Bi2SeTe2 (space group R-3m); PBE+D3(BJ); average volume per atom: 31.7 Å^3/atom
LiFe6Ge3Si (space group R3m), -1.2% uniaxial strain along [0001]; MACE-MPA-0 (machine-learned potential); average volume per atom: 12.6 Å^3/atom
wurtzite CdTe (space group No. 186); PBE; average volume per atom: 36.8 Å^3/atom; vs experiment: CdTe (F-43m): volume = 34.01 Å³/atom (diffraction)
monoclinic ordered MgS0.25Se0.75 (space group No. 8); PBEsol; average volume per atom: 25.2 Å^3/atom
Ag2NiSn (space group Pm), +1.5% biaxial strain in the (001) plane; PET-OMat-S (machine-learned potential); average volume per atom: 17.5 Å^3/atom
tetragonal CrN (space group No. 139), uniaxial strain ∥ [001]: +2%; SevenNet-l3i5 (machine-learned potential); average volume per atom: 9.0 Å^3/atom; vs experiment: unstrained CrN (Fm-3m): volume = 8.92 Å³/atom (diffraction)
cubic TlSrHg2 (space group No. 225); PBE+rVV10L; average volume per atom: 28.1 Å^3/atom
BiTiO3 (space group Pm-3m), at 8 GPa; SCAN; average volume per atom: 11.7 Å^3/atom
orthorhombic ordered AlTe0.5S0.5 (space group No. 69), at 1 GPa; PBEsol; average volume per atom: 22.8 Å^3/atom
Ga-I; SevenNet-l3i5 (machine-learned potential); average volume per atom: 20.4 Å^3/atom; vs experiment: volume = 19.59 Å³/atom (diffraction)
ZnSnO3 (space group C2/m), +3% uniaxial strain along [001]; LDA; average volume per atom: 12.0 Å^3/atom
orthorhombic MnFePtPd (space group No. 47); SevenNet-l3i5 (machine-learned potential); average volume per atom: 14.5 Å^3/atom
tetragonal SiPb (space group No. 119); CHGNet 0.3.0 (machine-learned potential) (remark: doubtful: it relaxed to a cell whose proportions differ from the given one's by over 8%); average volume per atom: 26.2 Å^3/atom
cubic LaAlO3 (space group No. 221); LDA; average volume per atom: 10.5 Å^3/atom; vs experiment: volume = 11.11 Å³/atom (diffraction)
tetragonal Hf2GeSiO8 (space group No. 82), +1.6% (001) biaxial strain; PBEsol; average volume per atom: 10.1 Å^3/atom
rhombohedral AlBAsSb (space group No. 160), at 1 GPa; PBEsol; average volume per atom: 18.7 Å^3/atom